First-principles data

[DFT-r2SCAN] BaIr4Sb12 in Im-3, #204: ΔEf = -0.45 eV atom⁻¹
[DFT-r2SCAN] TaFeAl in Cmcm: ΔEf = -0.31 eV atom⁻¹
[DFT-r2SCAN] K2Ca(HF2)4 in P4/nnc, #126: ΔEf = -2.60 eV atom⁻¹
[DFT-r2SCAN] BaSrBeO3 in P21/c, #14: ΔEf = -2.91 eV atom⁻¹
[DFT-r2SCAN] MgHf2TaN4 in P4/mmm, #123: ΔEf = -1.59 eV atom⁻¹
[DFT-r2SCAN] Mg3Te2I2 in P-3m1, #164: ΔEf = -1.10 eV atom⁻¹
[DFT-PBEsol] BaCoGa6 in P4/mmm, #123: ΔEf = -0.35 eV atom⁻¹
[DFT-r2SCAN] CdBe31Te32 in P-43m: ΔEf = -0.46 eV atom⁻¹
[DFT-r2SCAN] Pt2CuAl in P4/mmm, #123: ΔEf = -0.75 eV atom⁻¹
[DFT-r2SCAN] Ti4Fe7Si in P-3m1, #164: ΔEf = -0.33 eV atom⁻¹
[DFT-r2SCAN] CsPdCu4AuP2 in P4/mmm, #123: ΔEf = -0.29 eV atom⁻¹
[HSE06+D3] Be4BO4N in R3m: ΔEf = -2.52 eV atom⁻¹
[DFT-r2SCAN] CaTh4N4 in P2/m: ΔEf = -1.43 eV atom⁻¹
[DFT-r2SCAN] Y12Co35PdB24 in Cmmm, #65: ΔEf = -0.40 eV atom⁻¹
[DFT-r2SCAN] Sr6Ru5O18 in P3, #143: ΔEf = -2.06 eV atom⁻¹
[r2SCAN+rVV10] BaBeO2 in Cmce, #64: ΔEf = -2.98 eV atom⁻¹
[r2SCAN+U+rVV10] Y2Ni2O7 in Fd-3m, #227: ΔEf = -2.22 eV atom⁻¹
[DFT-r2SCAN] Y2Pd3H9 in P6/mmm: ΔEf = -0.33 eV atom⁻¹
[DFT-r2SCAN] dimolybdenum nitride (Mo2N) in P63/mmc, #194: ΔEf = -0.34 eV atom⁻¹; vs measured: Mo2N (I41/amd): formation enthalpy -69.61 kJ/mol (powder, 298 K, combustion calorimetry)
[DFT-r2SCAN] Ta3In2C2 in P63/mmc, #194: ΔEf = -0.47 eV atom⁻¹
[DFT-r2SCAN] MnCoNiGa in P4/nmm, #129: ΔEf = -0.35 eV atom⁻¹
[DFT-r2SCAN] Rb4W4O13 in Cmcm, #63: ΔEf = -2.27 eV atom⁻¹
[DFT-r2SCAN] Li2ZnGeC6 in P-6m2, #187: ΔEf = -0.10 eV atom⁻¹
[r2SCAN+rVV10] Hg2ZnTe3 in Cc: ΔEf = -0.28 eV atom⁻¹